Computed values

Formula  Space group  Case  Method  V/N [Å³/atom]  experiment
Na3ZnYSe4  P-43m  -  DFT-r2SCAN  27.7  -
Cd4Hg2SeS5  P3m1  -  Stillinger-Weber (force field)  25.4  -
Au (gold)  Fm-3m  -  DFT-r2SCAN  17.6  volume = 16.88 Å³/atom (293 K, diffraction)
VWGe2Si2  P4/mmm  -  SevenNet-0 (machine-learned potential)  14.1  -
Ti4GeC3  P-43m  -  PET-OMAD-S (machine-learned potential)  15.0  -
MoPdGe  P-62m  -3% (10-10) biaxial strain  PET-OMat-S (machine-learned potential)  15.1  -
ordered In0.5Ga0.5Se  P-6m2  -  r2SCAN+D3(BJ)  26.9  -
AlSr2VO6  P4/mmm  -  DFT-PBE  11.4  -